Computed values

According to GLLB-SC, monoclinic ordered Sn₀.₂₅Ge₀.₇₅Se₀.₇₅Te₀.₂₅ (Pm, no. 6) (+1.12% shear strain between [010] and [100]) has a harmonic average of the effective mass of holes over crystal directions of 0.441 m_e. At the mBJ level, rhombohedral Ag₂ScAlO₄ (R-3m, no. 166) (remark: doubtful) shows a harmonic average of the effective mass of holes over crystal directions of 1.371 m_e. At the r²SCAN level, y-Y₂Si₂O₇ (+0.5% biaxial strain in the (010) plane) (remark: doubtful) shows a harmonic average of the effective mass of holes over crystal directions of 4.632 m_e. According to rev-vdW-DF2, ZnAs2Te (R3m) has a harmonic average of the effective mass of holes over crystal directions of 0.229 m_e, an isotropic shear modulus μ (Hill approximation) of 24.08 GPa, an E_VRH of 62.09 GPa, an elastic stiffness constant C11 of 82.50 GPa and an elastic stiffness constant C12 of 38.02 GPa. At the PBEsol level, tetragonal ZrO₂ (P4₂/nmc, no. 137) (+1.5% shear strain between [100] and [001]) (remark: doubtful) shows a harmonic average of the effective mass of holes over crystal directions of 1.536 m_e. According to WC, monoclinic K₂TiBr₄I₂ (C2/m, no. 12) (at 3 GPa) has a harmonic average of the effective mass of holes over crystal directions of 0.764 m_e. According to vdW-DF-C09, triclinic C₁₂H₁₀I₂ZnN₂O₄ (P-1, no. 2) has a harmonic average of the effective mass of holes over crystal directions of 0.740 m_e. According to SCAN, rhombohedral ordered Hg₀.₅Zn₀.₅O (R-3m, no. 166) (-1.6% biaxial strain in the (10-10) plane) (remark: doubtful: a label or description may not fit the structure that was computed) has a harmonic average of the effective mass of holes over crystal directions of 1.156 m_e. According to r²SCAN, SiO2 (P212121) (-0.5% biaxial strain in the (001) plane) has a harmonic average of the effective mass of holes over crystal directions of 1.848 m_e. At the r2SCAN-L level, palmierite-type Sr₃V₂O₈ (+3% biaxial strain in the (0001) plane) (remark: doubtful) shows a harmonic average of the effective mass of holes over crystal directions of 2.479 m_e. According to LDA, tetragonal GeS₂ (P4₂/nmc, no. 137) (at 4 GPa) has a harmonic average of the effective mass of holes over crystal directions of 1.117 m_e. According to r²SCAN, monoclinic ordered MgMnS₁.₅Se₀.₅ (Cm, no. 8) (+2% uniaxial strain along [001]) has a harmonic average of the effective mass of holes over crystal directions of 0.980 m_e, a maximum site-projected spin moment of 4.359 μ_B, a ΔE vs. the undeformed cell of 1.825 meV atom⁻¹ and a uniaxial stress (tension positive) of 1.333 GPa. At the PBEsol level, monoclinic Ca₅B₃O₉F (Cm, no. 8) (+2.25% shear strain between [100] and [010]) (remark: doubtful) shows a harmonic average of the effective mass of holes over crystal directions of 2.898 m_e. At the r²SCAN level, SrPbMgH6 (P3m1) shows a harmonic average of the effective mass of holes over crystal directions of 0.603 m_e, an isotropic shear modulus μ (Hill approximation) of 23.57 GPa, an E_VRH of 57.24 GPa, an elastic stiffness constant C11 of 65.82 GPa and an elastic stiffness constant C12 of 13.38 GPa. According to LDA, rhombohedral Ba₂TlSbO₆ (R-3, no. 148) has a harmonic average of the effective mass of holes over crystal directions of 1.814 m_e. In the lab, unstrained CsPbBr3 (Pnma) shows a hole mass of 0.26 m_e (angle-resolved photoelectron spectroscopy). According to r²SCAN, cubic CsPbBr₃ (-3% uniaxial strain along [001]) has a harmonic average of the effective mass of holes over crystal directions of 0.161 m_e, a ΔE vs. the undeformed cell of 6.541 meV atom⁻¹ and a uniaxial stress (tension positive) of -1.710 GPa. At the r2SCAN+rVV10 level, monoclinic CF₂OS (P2₁/c, no. 14) (-1.5% biaxial strain in the (010) plane) (remark: doubtful) shows a harmonic average of the effective mass of holes over crystal directions of 3.132 m_e. At the r²SCAN level, monoclinic ordered Hf₀.₅Zr₀.₅Si₂C₃ (Cm, no. 8) (+2% biaxial strain in the (001) plane, other dimensions held) shows a harmonic average of the effective mass of holes over crystal directions of 0.894 m_e and a mean biaxial stress (tension positive) of 8.541 GPa. At the r2SCAN+D4 level, triclinic C₈H₉ClN₂O₃ (P-1, no. 2) (remark: doubtful) shows a harmonic average of the effective mass of holes over crystal directions of 4.132 m_e. At the BLYP+D3(BJ) level, orthorhombic ordered Cd₀.₅Zn₀.₅Te (Pna2₁, no. 33) (-2.4% uniaxial strain along [001]) shows a harmonic average of the effective mass of holes over crystal directions of 0.178 m_e. At the PBEsol level, trigonal CsHgScCl₆ (P312, no. 149) (remark: doubtful) shows a harmonic average of the effective mass of holes over crystal directions of 4.277 m_e. According to vdW-DF, monoclinic ordered Hf₀.₇₅Zr₀.₂₅S₁.₅Se₀.₅ (C2/m, no. 12) has a harmonic average of the effective mass of holes over crystal directions of 0.320 m_e. According to LAK, tetragonal Ca₃HfTiO₇ (I4mm, no. 107) has a harmonic average of the effective mass of holes over crystal directions of 1.376 m_e. At the PBEsol level, orthorhombic CaSc₂O₄ (Pnma, no. 62) shows a harmonic average of the effective mass of holes over crystal directions of 1.695 m_e. At the r2SCAN+D3(BJ) level, triclinic C₆Al₂Cl₁₀N₂S₄ (P-1, no. 2) (remark: doubtful) shows a harmonic average of the effective mass of holes over crystal directions of 2.997 m_e. According to WC, tetragonal ordered Cs₀.₂₅Rb₀.₂₅K₀.₅SrBi (I4mm, no. 107) (+1.6% biaxial strain in the (001) plane) has a harmonic average of the effective mass of holes over crystal directions of 0.679 m_e, a median energy of optical excitations of 2.823 eV, a ΔE vs. the undeformed cell of 1.318 meV atom⁻¹ and a mean biaxial stress (tension positive) of 0.307 GPa. At the r²SCAN level, rhombohedral ordered Ca₀.₅Sr₀.₅InCl₃ (R3, no. 146) (remark: doubtful) shows a harmonic average of the effective mass of holes over crystal directions of 4.363 m_e. According to rVV10, triclinic C₄H₁₀Br₂CuN₁₀ (P-1, no. 2) (at 4 GPa) (remark: doubtful) has a harmonic average of the effective mass of holes over crystal directions of 4.130 m_e. At the LDA level, triclinic C₆H₈B₂Te₄ (P-1, no. 2) (at 2 GPa) shows a harmonic average of the effective mass of holes over crystal directions of 1.052 m_e. At the r²SCAN level, monoclinic NaHSe (P2₁/m, no. 11) (remark: doubtful) shows a harmonic average of the effective mass of holes over crystal directions of 0.707 m_e. According to r²SCAN, orthorhombic ordered CuIn₀.₂₅Ga₀.₂₅Al₀.₅S₂ (Amm2, no. 38) (-2% uniaxial strain along [100]) has a harmonic average of the effective mass of holes over crystal directions of 0.590 m_e, a ΔE vs. the undeformed cell of 2.547 meV atom⁻¹ and a uniaxial stress (tension positive) of -2.092 GPa. At the r²SCAN level, spinel Ge₃N₄ (-2.4% biaxial strain in the (110) plane) shows a harmonic average of the effective mass of holes over crystal directions of 0.862 m_e, a median energy of optical excitations of 8.827 eV and a mean biaxial stress (tension positive) of -15.42 GPa.